| compound | symmetry | case | method | result | lab value |
|---|---|---|---|---|---|
| Cs2PbSnI6 | P4/m | - | GW (G0W0@PBE) | computed direct band gap 1.305 eV | Cs2PbSnI6 (alloy, Pnma): band gap 1.35 eV (film, optical absorption onset) |
| ordered Zr0.5Hf0.5O2 | Pnc2 | constrained to the ZrTiO4 lattice | PBEsol | lowest optical-branch frequency at the BZ center (negative for an imaginary mode) -104.7 1/cm; direction-averaged optical dielectric constant 5.049; polarization-averaged long-wavelength refractive index 2.247 | - |
| Sr3Sc3In2C2 | P-4m2 | - | r2SCAN | density 4.384 g/cm³; average nearest-neighbour interatomic distance 2.615 Å; unit-cell parameter a 4.912 Å; c-axis lattice parameter 10.23 Å; ⟨d⟩ from the Sc site to its 2 NNs 2.364 Å | - |
| Ga3Al2As4Bi | R3m | - | PET-OMat-S (machine-learned potential) | lowest optical-branch frequency at the BZ center (negative for an imaginary mode) 29.08 1/cm | - |
| rock-salt SrSe | Fm-3m | - | PBEsol | density 4.629 g/cm³; average nearest-neighbour interatomic distance 3.103 Å; unit-cell parameter a 6.206 Å; ⟨d⟩ from the Sr site to its 6 NNs 3.103 Å | density 4.53 g/cm³ (NaCl type, calculated (X-ray) density), a = 6.246 Å (rock salt) |
| MgO | Fm-3m | - | LDA | computed direct band gap 4.371 eV | band gap 7.8 eV |
| BiAs | P63mc | - | revPBE | volume 37 Å³/atom | - |
| ordered Hf0.5Ti0.5Se2 | Cmmm | at p = 6 GPa | PBEsol | N(E) within ~0.2 eV of E_F 0.171 states/eV per atom; enthalpy with the R-3m phase taken as zero -27.81 meV atom⁻¹ | - |